Calculated properties

PrOI in P4/nmm by HSE (remark: 4f levels left out) → calculated VBM–CBM gap 4.7 eV
BaLiBr3 in Pnma by HSEsol → calculated VBM–CBM gap 5.9 eV
Ga2FeS4 in P-3m1 by r²SCAN+rVV10 → calculated VBM–CBM gap 0.7 eV
MnAg2O2 in R-3m by HSE → calculated VBM–CBM gap 0.0 eV
InCl in Cmcm by HSE → calculated VBM–CBM gap 1.4 eV
B2 PbS by r²SCANh → calculated VBM–CBM gap 0.0 eV [measured: PbS (Fm-3m): band gap = 0.41 eV (powder, diffuse reflectance)]
Ga7Hf2 in P4/mmm by GGA-PBE → calculated VBM–CBM gap 0.0 eV
AgTaS2 in P63/mmc by HSE → calculated VBM–CBM gap 0.1 eV
Be2Mg2TeSe3 in C2 by HSE → calculated VBM–CBM gap 3.1 eV
CuAcCl4 in I4_1/a by an optimally tuned hybrid with spin-orbit coupling → calculated VBM–CBM gap 5.8 eV
plumboselite (Pb3O5Se) in Cmc2_1 by HSE → calculated VBM–CBM gap 3.7 eV
Al2Si4O11 in P1 by an optimally tuned hybrid → calculated VBM–CBM gap 10.1 eV
HgIBr in P2_1 by r²SCAN+rVV10 → calculated VBM–CBM gap 2.3 eV [measured: HgIBr (alloy, Cmc21): band gap = 2.7 eV (approximate absorption edge from UV-vis diffuse reflectance)]
Be(BF4)F in P212121 by DD-r²SCANH → calculated VBM–CBM gap 15.8 eV
BaSi6 in Cmcm by r²SCAN → calculated VBM–CBM gap 0.0 eV
K2As3 in Fmmm by HSE → calculated VBM–CBM gap 0.8 eV
VLiN2 in R-3m by r²SCAN+rVV10 → calculated VBM–CBM gap 0.0 eV
Rb3VO4 in P-421c by HSE → calculated VBM–CBM gap 5.6 eV
CdI2-type SiS2 in P-3m1 by HSE → calculated VBM–CBM gap 2.2 eV
Co2Ag3F7 in Cm by r²SCAN+U → calculated VBM–CBM gap 1.6 eV
Mg2TaN3 in Cmc21 by HSE → calculated VBM–CBM gap 4.2 eV
SrSnF4 in P4/nmm by HSE → calculated VBM–CBM gap 4.3 eV
Tl3SbTeSe2 in Cm by HSE → calculated VBM–CBM gap 1.2 eV
KHSeO3 in P-1 by r²SCAN+rVV10 → calculated VBM–CBM gap 4.8 eV
TaNa3O4 in P2/c by GGA-PBE → calculated VBM–CBM gap 4.6 eV
ScNbAl4 in F-43m by r²SCAN → calculated VBM–CBM gap 0.0 eV
AlZnGd3 in P4_2nm by GGA-PBE → calculated VBM–CBM gap 0.0 eV
BiCu2I5 in I4/m by HSE → calculated VBM–CBM gap 0.8 eV
TiFeCs2O4 in C2 by r²SCAN+U → calculated VBM–CBM gap 1.9 eV
Cl2·H2O in P2_1 by r²SCAN+D4 → calculated VBM–CBM gap 2.6 eV
Mo2SeI2 in P1, no spin by r²SCAN → calculated VBM–CBM gap 1.3 eV
SnZrRb2S4 in C2/c by HSE → calculated VBM–CBM gap 1.9 eV